Computed values

Formula & Space group & System & Method & Remark & Result & lab value \\
\hline
Mo3Rh2Ni & P-6m2 & - & r2SCAN & - & volume 14 Å³ per atom & - \\
ZnSn & C2/m, #12 & - & r2SCAN & - & density of states within about 0.2 eV of the Fermi level 0.376 states/eV per atom & - \\
TaNbVN3 & Cm & - & PBEsol & without LO-TO splitting & top optical phonon 677 cm⁻¹ & - \\
alpha-tantalum & - & -1% uniaxial strain along [001] & BEEF-vdW & - & resistivity times mean free path, ρλ (in the basal plane) 4.402 10⁻¹⁶ Ω m²; resistivity times mean free path, ρλ (along c) 4.239 10⁻¹⁶ Ω m²; energy relative to the unstrained cell 0.588 meV/atom; uniaxial stress, positive in tension -1.209 GPa & - \\
Ba2FeLi & R3m & - & r2SCAN & not the ground state & largest spin moment on one atom 3.188 μB & - \\
ScSb2Se2S2Br & C2/m & +2% uniaxial strain along [010], other dimensions held & SevenNet-0+D3(BJ) (machine-learned potential) & - & energy relative to the unstrained cell 2.248 meV/atom; uniaxial stress, positive in tension 1.489 GPa & - \\
Cs$_3$SeO$_4$F & P-43m, #215 & - & PBEsol+D4 & - & mean electronic relative permittivity 2.587; long-wavelength refractive index (mean over directions) 1.608; birefringence (extraordinary less ordinary index) 0.000 & - \\
InBiO4 & P2/c & on the lattice of YBiO4 & r2SCAN & - & mean distance to the nearest neighbour 2.102 Å; mean distance from the In site to its 8 nearest neighbours 2.419 Å & - \\
Be3CdSeTe3 & R3m & - & HSE06 & - & calculated smallest direct gap 1.742 eV; hole mass (harmonic mean over directions) 0.371 m_e & - \\
HfTiCu & I4mm, #107 & - & r2SCAN & - & lattice constant a 3.057 Å; lattice constant c 10.82 Å; density 9.524 g/cm³; mean distance to the nearest neighbour 2.725 Å; shortest distance from Ti to its first shell of neighbours 2.655 Å; longest distance from Ti to its first shell of neighbours 3.421 Å & - \\
ordered In$_{0.5}$Ga$_{0.5}$P$_{0.5}$As$_{0.5}$ & R3m, #160 & - & HSE06 & - & calculated smallest direct gap 0.793 eV & - \\
BaPbI & R-3m, #166 & +3% uniaxial strain along [11-20] & HSE06+D3(BJ) & - & calculated band gap 0.0 eV & - \\
ordered Mg$_{0.25}$Cd$_{0.5}$Hg$_{0.25}$Se & Pmm2, #25 & - & rMS-RPBEl & - & mean electron mass 0.09 electron masses & - \\
Pb$_2$AlTaO$_6$ & P4/mmm, #123 & - & PBEsol & - & elastic constant C13 118.1 GPa; elastic constant C33 300.6 GPa; elastic constant C44 108.7 GPa; Poisson's ratio (Hill average) 0.258; longitudinal speed of sound in a polycrystal 5.866 km/s; transverse speed of sound in a polycrystal 3.349 km/s & - \\
CsAuCdSe$_2$ & Cmme, #67 & -1.5% biaxial strain in the (001) plane & r2SCAN & - & static permittivity 10 & - \\
MoPt4 & I4/m & - & PET-OMat-S (machine-learned potential) & - & shear modulus (Hill average) 100.2 GPa; Young's modulus (Hill average) 266.1 GPa; elastic constant C11 366.7 GPa; elastic constant C12 188.4 GPa; elastic constant C13 214.2 GPa; elastic constant C33 354.1 GPa & - \\
TaMo$_3$ & P4/mmm, #123 & - & r2SCAN & - & bulk modulus 257 GPa & - \\
MgS2O6 & R3 & - & r2SCAN+D3(BJ) & - & lowest optical phonon at the zone centre (negative if imaginary) 127.1 cm⁻¹ & - \\
rock-salt zirconium carbide & Fm-3m, #225 & - & AM05 & - & volume 13 Å³ per atom & volume = 12.98 Å³/atom (298 K, diffraction) \\
InMoO4F & C2/m & +1.5% uniaxial strain along [001] & PBEsol & - & lowest optical phonon at the zone centre (negative if imaginary) 23.55 cm⁻¹; mean electronic relative permittivity 3.018; long-wavelength refractive index (mean over directions) 1.737 & - \\
La$_2$Ir & Pnnm, #58 & - & rev-vdW-DF2 & doubtful: it includes the strain energy of another functional's geometry & energy of formation -0.6 eV per atom & - \\
B2 MnPd & - & +2% biaxial strain in the (110) plane & PET-OMat-S (machine-learned potential) & not the ground state & lowest optical phonon at the zone centre (negative if imaginary) 168.2 cm⁻¹ & - \\
VPbO$_2$ & R-3m, #166 & -2% uniaxial strain along [11-20] & PBEsol+DMFT & - & largest lasting moment of a d shell in the paramagnet 1.949 μB; largest instantaneous moment of a d shell 2.166 μB & - \\
ordered Rb$_{0.5}$Cs$_{0.25}$K$_{0.25}$AgS & C2/m, #12 & +1% biaxial strain in the (100) plane & LDA & - & calculated band gap 0.3 eV & - \\